Task: estimate the DFT (r2SCAN) result for the (110) surface of Mg2Te3O8 (C2/c).
Answer: ionization potential (IP) 6.5 eV

Task: estimate the DFT (r2SCAN) result for ScCuSn (P6₃mc, hexagonal).
Answer: magnetic moment per atom 0.0 μ_B/atom

Q: What does DFT (r2SCAN) give for SrBiMn₂O₆ (I4mm, tetragonal)?
A: The formation energy from the elements is -2.1 eV atom⁻¹.

Task: estimate the DFT (r2SCAN) result for YMgCu₄ (F4̄3m, cubic).
Answer: D_calc 6.62 g cm⁻³, decomposition energy ΔE_d (compound minus competing phases) -33 meV/atom, energy of cohesion 3.79 eV atom⁻¹ and N(E_F) 0.39 per eV per atom

Task: estimate the r2SCAN+rVV10 result for the (110) surface of In2GeTe (I-42d).
Answer: ionization potential (IP) 4.8 eV

Q: What does DFT (r2SCAN) give for a (130)-oriented CsLuCdTe₃ surface (Cmcm, orthorhombic)?
A: The specific surface energy is 0.3 J/m^2.

Q: What does DFT (r2SCAN) give for monocalcium aluminate (CaAl₂O₄) (C2, monoclinic)?
A: The D_calc is 2.92 g cm⁻³, the decomposition energy ΔE_d (compound minus competing phases) is 39 meV/atom and the energy of cohesion is 6.23 eV atom⁻¹.
As measured, CaAl2O4 (P21/c) has a density of 2.98 g/cm³ (printed as relative density).

Task: estimate the G0W0 with spin-orbit coupling result for Ca₆HfO₈ (Fm3̄m, cubic).
Answer: calculated bandgap energy 6.9 eV

Task: estimate the r2SCAN+U result for MgV₄O₈ (Imm2, orthorhombic).
Answer: cell volume per atom 11 A^3/atom

Task: estimate the hybrid DFT (HSE06) result for Sr₂WO₅ (Pnma, orthorhombic).
Answer: calculated direct gap E_g^dir 3.21 eV, D_calc 5.56 g cm⁻³ and decomposition energy ΔE_d (compound minus competing phases) 91 meV/atom
Experiment gives Sr2WO5 (Pna21) a band gap of 4.0 eV (powder, UV-vis diffuse reflectance).

Q: What does r2SCAN+U give for Pb₂Ti₃O₈ (C2/m, monoclinic)?
A: The magnetic moment per atom is 0.0 μ_B/atom.

Q: What does HSE06 fit to orders give for ScV2O6 (Cm) (transition: Curie)?
A: The Curie–Weiss temperature Θ_CW from a spin-model fit to HSE06 energies of magnetic orders is -5 K.

Task: estimate the DFT (r2SCAN) result for ordered CdSe₀.₇₅S₀.₂₅ (Pmn2₁, orthorhombic).
Answer: cell volume per atom 28 A^3/atom

Task: estimate the DFT (r2SCAN) result for Li2PbGeS4 (I-42m).
Answer: cell volume per atom 21 A^3/atom

Task: estimate the DFT (r2SCAN) result for the (011) surface of cesium peroxide (Cs₂O₂) (Immm, orthorhombic).
Answer: specific surface energy 0.1 J/m^2

Task: estimate the AFQMC on the volume (with the RPA's size correction) result for Mg2TeO5 (Cmcm).
Answer: AFQMC equilibrium volume 12.17 A^3/atom, relative change in cell volume on going from DFT to auxiliary-field QMC -0.1 % and AFQMC bulk modulus 132 GPa

Task: estimate the derived from the RPA on the spins' coupling (on r2SCAN+U's orbitals) result for Li₄Fe₃GaO₈ (R3̄m, rhombohedral) (remark: too small to rank the orders).
Answer: RPA energy of the ferromagnetic state relative to the most stable antiparallel order 1.6 meV per magnetic atom

Q: What does r2SCAN+rVV10 give for a (011̄2)-oriented NiAgBi₂ surface (P3̄m1, trigonal) (NSP calculation)?
A: The WF is 4.3 eV.

Q: What does DFT (r2SCAN) give for cubic scandium oxide?
A: The calculated bandgap energy is 4.4 eV.
In the lab, it shows a band gap of 5.7 eV.

Q: What does G0W0 from HSE06 give for inverse spinel NiFe2O4 (Imma)?
A: The spin-conserving E_g^dir (G0W0/HSE06) is 3.45 eV, the CBM spin splitting ΔE_CBM (G₀W₀/HSE06) is 0.69 eV, the G0W0 quasiparticle band gap with an HSE06 starting point is 3.32 eV and the exchange splitting of the valence band maximum from G0W0 on top of HSE06 is 0.10 eV.

Task: estimate the r2SCAN+rVV10 result for CuAu₂VTe₄ (P4̄2m, tetragonal).
Answer: bulk elastic modulus 34 GPa

Task: estimate the r2SCAN+U result for GeVO₄ (I4₁md, tetragonal).
Answer: calculated bandgap energy 1.5 eV

Q: What does hybrid DFT (HSE06) give for elpasolite Rb2KGaF6 (Fm-3m)?
A: The calculated direct gap E_g^dir is 8.46 eV.

Task: estimate the r2SCAN+rVV10 result for the (010) surface of phosphoryl dibromide fluoride (POBr₂F) (Pnma, orthorhombic).
Answer: specific surface energy 0.1 J/m^2